First-principles data

Compound	Symmetry	Theory	Average volume per atom [Å³/atom]	experimental value
KAgTe	#67	DFT-r2SCAN	39.0	-
TaOsIrSi	#186	DFT-r2SCAN	15.3	-
KLi₂WO₃F₃	#143	r2SCAN+rVV10	14.1	-
tetragonal CsPb₂Cl₅	#140	r2SCAN+rVV10	29.6	volume 30.19 Å³/atom (223 K, diffraction)
matlockite-type BaClF	-	r2SCAN0	23.2	volume 23.25 Å³/atom (diffraction)
Li₂CuSb	#216	HSEsol	15.3	-
TlTaS3	Cmc21	DFT-r2SCAN	27.7	TlTaS3 (Pnma): volume 22.97 Å³/atom (diffraction)
RbK₃ZnO₃	#1	DFT-PBEsol	20.8	-
spinel HgCr₂O₄	-	DFT-HSE06	11.6	volume 11.53 Å³/atom (293 K, diffraction)
Tl₂CdSe₄	#82	r2SCAN+rVV10	29.3	-
Rb₂PdCl₄	#139	DFT-r2SCAN	28.6	-
BiCuI4	Imma	HSE06+D3	35.3	-